DFT results

Within BLYP, Ga2Al3N2As3 (space group Cm) is found to have an atomic volume of 19.0 A^3/atom.

Within EAM (force field), orthorhombic FeNi2 (space group #65) is found to have an atomic volume of 10.4 A^3/atom.

LiGaVS4 (space group Imma) (+1% biaxial strain in the (100) plane) was studied in GGA-PBEsol, where its atomic volume equals 18.1 A^3/atom.

In4Se3S (space group P3m1) was studied in LDA, where its atomic volume equals 27.6 A^3/atom.

monoclinic Al4PAs3 (space group #6) was studied in PET-OMAD-S (machine-learned potential), where its atomic volume equals 22.3 A^3/atom.

tetragonal TaRuRhAl (space group #99) was studied in GGA-PBEsol, where its atomic volume equals 14.4 A^3/atom.

trigonal Sn7Si (space group #156) was studied in PET-OMAD-S (machine-learned potential), where its atomic volume equals 32.7 A^3/atom.

Co3Ni2Si10 (space group C2/m) was studied in PET-OMat-S (machine-learned potential), where its atomic volume equals 12.9 A^3/atom.

Within MACE-MPA-0 (machine-learned potential), monoclinic GeSiN2O (space group #8) is found to have an atomic volume of 13.1 A^3/atom.

Within revTPSS, NbN (space group Fm-3m) is found to have an atomic volume of 11.0 A^3/atom. Experimentally, it has a volume of 10.52 Å³/atom (diffraction).

Within GGA-PBEsol, rhombohedral Co8GeSi7 (space group #146) is found to have an atomic volume of 10.7 A^3/atom.

NiO (space group Fm-3m) (-1% biaxial strain in the (001) plane) was studied in GGA-PBEsol (remark: not the ground state), where its atomic volume equals 8.6 A^3/atom. Measurements on unstrained NiO (Fm-3m) find a volume of 9.08 Å³/atom (diffraction).

monoclinic BaSrTe2O6 (space group #6) (ε_biax = +3% in the (001) plane) was studied in SevenNet-l3i5+D3(BJ) (machine-learned potential), where its atomic volume equals 18.3 A^3/atom.

Within PBE+D3, orthorhombic K2NaAlAs2 (space group #72) is found to have an atomic volume of 27.0 A^3/atom.

Within GFN1-xTB (tight binding), trigonal BiTe (space group #164) is found to have an atomic volume of 30.9 A^3/atom. In experiments on it, the volume is 33.89 Å³/atom (diffraction).

tetragonal In3GaSe4 (space group #121) (uniaxial strain ε = -1.5% along [001]) was studied in GGA-PBEsol, where its atomic volume equals 25.4 A^3/atom.